{"compound": "(11-20) Ag6Al surface", "space_group": "R-3", "system": "slab thickness = 7.6 Å", "method": "DFT-r2SCAN", "mean nearest-neighbour distance [Å]": 2.755, "distance between the top and bottom atomic planes of the slab [Å]": 6.603, "minimum atomic pair distance r_min [Å]": 2.722}
{"compound": "CaZnIn2N2", "space_group": "Imma", "method": "GAM", "remark": "doubtful", "density of states within about 0.4 eV of the Fermi energy [states/eV per atom]": 0.219}
{"compound": "BaCuSn", "space_group": "C2/m", "method": "PET-MAD-S 1.6 (machine-learned potential)", "atomic volume [Å³/atom]": 29.8}
{"compound": "KNaHgTe2", "space_group": "I-4m2", "system": "neutral Te_Hg, 25-atom supercell, referenced to the pure elements", "method": "DFT-r2SCAN", "ΔE_f [eV]": 0.93}
{"compound": "SrIrCuZn", "space_group": "R3m", "method": "DFT-r2SCAN", "unit cell dimension a [Å]": 4.321, "cell parameter along the c axis [Å]": 15.75, "ρ_calc [g/cm3]": 7.995, "mean nearest-neighbour distance [Å]": 2.608, "minimum atomic pair distance r_min [Å]": 2.502}
{"compound": "ZrTaSn2Se8", "space_group": "P2/m", "system": "neutral v_Se (next to 2 Sn and 1 Ta), 36-atom supercell, referenced to the pure elements", "method": "rev-vdW-DF2", "remark": "doubtful: it includes the strain energy of another functional's geometry", "ΔE_f [eV]": 0.87}
{"compound": "TaNbCu2Al2", "space_group": "Amm2", "system": "neutral Cu_Al (next to 2 Al, 4 Cu, 3 Nb and 3 Ta), 36-atom supercell, referenced to the pure elements", "method": "DFT-PBEsol", "ΔE_f [eV]": 1.13}
{"compound": "Ba2LaTi2O7", "space_group": "I4/mmm", "method": "DFT-r2SCAN", "unit cell dimension a [Å]": 3.978, "cell parameter along the c axis [Å]": 21.11}
{"compound": "Ba3HfTi2O9", "space_group": "P-3m1", "system": "V substituting for Ti, 1 in 4", "method": "DFT-r2SCAN", "remark": "doubtful: the cell's symmetry or starting geometry may have kept it from a lower structure", "calculated maximum bandgap in the neighbourhood of the Fermi energy [eV]": 1.568, "calculated gap between the highest occupied and lowest unoccupied levels [eV]": 0.000}
{"compound": "Ga2SnI6", "space_group": "R3", "system": "sheet, 1-layer slab", "method": "HISS", "conduction-band effective mass [mₑ]": 0.67}
{"compound": "RaAg2SiSe4", "space_group": "I222", "method": "DFT-HSE06", "calculated energy band gap [eV]": 1.44}
{"compound": "Ta4V2C3", "space_group": "P3m1", "method": "DFT-HSE06", "density of states within about 0.4 eV of the Fermi energy [states/eV per atom]": 0.274}
{"compound": "(10-10) ZrCuAl surface", "space_group": "P-62m", "system": "slab thickness = 5.7 Å", "method": "r2SCAN+D3(BJ)-ATM", "surface energy σ [J/m2]": 2.43}
{"compound": "LaHCl2", "space_group": "R3m", "system": "sheet, 1-layer slab", "method": "mTASK", "electron affinity (EA) [eV]": 2.34}
{"compound": "MgScCu2", "space_group": "P63/mmc", "system": "(10-10) surface, 3.8 Å film", "method": "DFT-PBEsol", "surface energy σ [J/m2]": 1.72}
{"compound": "Hf3SiO8", "space_group": "P-43m", "system": "Bi substituting for Si, 1 in 4", "method": "r2SCAN+D3(BJ)", "M_tot per cell [Bohr magnetons]": 1, "maximum local spin moment [Bohr magnetons]": 0.171}
{"compound": "BaMgAu2Zn2", "space_group": "P-3m1", "system": "(10-10) surface, 3.9 Å film", "method": "optB88-vdW", "remark": "doubtful: it includes the strain energy of another functional's geometry", "surface energy σ [J/m2]": 1.20}
{"compound": "Ti3VC2N2", "space_group": "C2/m", "system": "(010) surface, 4.5 Å film", "method": "mBEEF", "vacuum work function [eV]": 3.87}
{"compound": "rock-salt PbSe", "space_group": "Fm-3m", "method": "HISS", "calculated maximum bandgap in the neighbourhood of the Fermi energy [eV]": 0.792, "calculated gap between the highest occupied and lowest unoccupied levels [eV]": 0.792, "expt.": "band gap 0.26 eV (295 K, optical absorption edge)"}
{"compound": "merenskyite (PdTe2)", "system": "W_Pd, 1 out of 9", "method": "DFT-PBEsol", "remark": "doubtful: a missing or small moment may come from starting with too little spin, or none", "substitutional energy [eV]": 2.53}
{"compound": "(11-20) SrHfP2 surface", "space_group": "R3m", "system": "slab thickness = 11.5 Å", "method": "HISS", "calculated E_g^dir [eV]": 0.827}
{"compound": "Sc8C3Se4O", "space_group": "R-3m", "method": "mBEEF", "density of states within about 0.4 eV of the Fermi energy [states/eV per atom]": 0.287}
{"compound": "(001) HfTa5Mo6 surface", "space_group": "Immm", "system": "slab thickness = 13.6 Å", "method": "DFT-PBEsol", "surface energy σ [J/m2]": 2.95}
{"compound": "K2CdSiTe4", "system": "(100) film, about 13 Å thick (on the ordered crystal's own axes)", "method": "DFT-PBEsol", "electron affinity (EA) [eV]": 4.00}
{"compound": "AuSb2F12", "space_group": "P-1", "method": "HSE06+D3(BJ)", "remark": "doubtful: the average over energy may be far from the value at the Fermi level itself, and can even change the other way", "density of states within about 0.4 eV of the Fermi energy [states/eV per atom]": 0.169}
{"compound": "Au5Ag4Zn4", "space_group": "P-1", "system": "neutral v_Ag, calculated in a cell of 26 atoms", "method": "DFT (LDA)", "remark": "doubtful", "density of states within about 0.4 eV of the Fermi energy [states/eV per atom]": 0.307}
{"compound": "Ni4AlGe", "space_group": "Pmc21", "system": "In substituting for Al, 1 in 4", "method": "DFT-PBEsol", "density of states within about 0.4 eV of the Fermi energy [states/eV per atom]": 0.548}
{"compound": "Hf2SnSiO8", "space_group": "Imm2", "method": "DFT-r2SCAN", "bulk modulus K [GPa]": 232}
{"compound": "NaLi5Te2F2", "space_group": "I4/mmm", "method": "DFT-r2SCAN", "mixing enthalpy with respect to Pm-3m Na3TeF and Pm-3m Li3TeF [meV atom⁻¹]": 23.17}
{"compound": "GaB2P3", "space_group": "P3m1", "system": "neutral B vacancy (site 2 of 4), 48-atom cell, from the pure elements", "method": "PET-OMAD-S (machine-learned potential)", "ΔE_f [eV]": 3.29}
{"compound": "CaGaBSnO6", "space_group": "R3", "method": "HISS", "v_t (polycrystal) [km s⁻¹]": 3.429, "θ_D from the mean sound velocity [K]": 499.4}
{"compound": "Ti6N5", "space_group": "C2/m", "system": "(110) surface, 4.3 Å film", "method": "DFT-PBEsol", "vacuum work function [eV]": 3.34}